First-principles data

## GaInS3 (space group P63/mmc, hexagonal)
SevenNet-0 (machine-learned potential) results
elastic constant C44: 29.03 GPa

## CuCs2SbF6 (space group P4/mmm, tetragonal)
SevenNet-0 (machine-learned potential) results
lowest optical phonon at the zone centre (negative if imaginary): -212.9 cm⁻¹

## ordered ZnS0.5Se0.25Te0.25 (space group R3m, rhombohedral)
PET-OMAD-S (machine-learned potential) results
formation energy: -0.64 eV per atom

## Hf2Nb2CN3 (space group Pm), +1.5% biaxial strain in the (001) plane
SCAN results
calculated band gap: 0.00 eV

## Ga3PSb2 (space group Imm2, orthorhombic)
LDA results
transverse speed of sound in a polycrystal: 2.724 km/s
elastic Debye temperature: 308.5 K

## TiPbO2S (space group Pmm2, orthorhombic)
HSE results
calculated smallest direct gap: 1.748 eV

## ScBN2 (space group Cm, monoclinic)
LDA results
remark: doubtful: it includes the strain energy of another functional's geometry
formation energy: -1.27 eV per atom

## wurtzite mercury telluride
revPBE+D3 results
volume: 35.2 Å³ per atom
measured: HgTe (F-43m): volume 33.70 Å³/atom (diffraction)

## PtPd2NiGe4 (space group Pm)
AM05 results
density of states within about 0.2 eV of the Fermi level: 0.298 states/eV per atom

## GeBi2S2Te2, two-dimensional structure
GGA-PBEsol results
lattice constant a: 4.100 Å
mean distance to the nearest neighbour: 2.849 Å
height between the outermost atoms: 10.44 Å
shortest distance from Ge to its first shell of neighbours: 2.777 Å
longest distance from Ge to its first shell of neighbours: 2.777 Å

## WMnPAs (space group P3m1, trigonal)
WC results
remark: not the ground state
net magnetic moment: 0.46 μB per atom

## cuprous chromite (space group R-3m, rhombohedral)
PET-OMat-S (machine-learned potential) results
remark: not the ground state
volume: 11.5 Å³ per atom
measured: volume 10.91 Å³/atom (diffraction)

## Pd2Co3Ge2Si3 (space group Cmmm, orthorhombic), at 8 GPa
r²SCAN results
density of states within about 0.2 eV of the Fermi level: 0.607 states/eV per atom

## ordered GaTe0.5Se0.5 (space group P3m1, trigonal), P3m1 order with 33% unlike pairs
HSE06@PBE results
calculated band gap: 0.55 eV
measured: GaTe0.5Se0.5 (alloy, monoclinic, C2/m): band gap 1.8 eV (nanostructure, photoluminescence)

## IrPt3GeSi3 (space group Pm)
GGA-PBEsol results
calculated band gap: 0.00 eV

## YLuO3 (space group P3m1), on the lattice of LaLuO3
GGA-PBEsol results
calculated band gap: 3.62 eV